Computed values

## InBP2 [R-3m]
r2SCAN meta-GGA results
density of states within about 0.2 eV of the Fermi level: 0.356 states/eV per atom
mean Fermi velocity: 9.541 10⁵ m/s
Drude plasma energy (mean over directions): 8.407 eV
Drude plasma energy (in the basal plane): 8.164 eV
Drude plasma energy (along c): 8.872 eV
resistivity times mean free path, ρλ (mean over directions): 7.917 10⁻¹⁶ Ω m²

## CsCl-type KCl
PBEsol0 results
calculated band gap: 7.1 eV
lab value: KCl (phase not stated): band gap 8.5 eV (77 K)

## Au [Fm-3m]
DFT (PBEsol) results
lattice constant a: 4.082 Å
density: 19.24 g/cm³
mean distance to the nearest neighbour: 2.886 Å
lab value: a = 4.079 Å (face-centred cubic, X-ray diffraction), density 19.3 g/cm³ (native gold)

## cubic RuSe2, external pressure of 6 GPa
HSE06@PBE results
calculated band gap: 0.9 eV
lab value: RuSe2 (Pa-3) at ambient pressure: optical gap 1.0 eV (300 K, direct)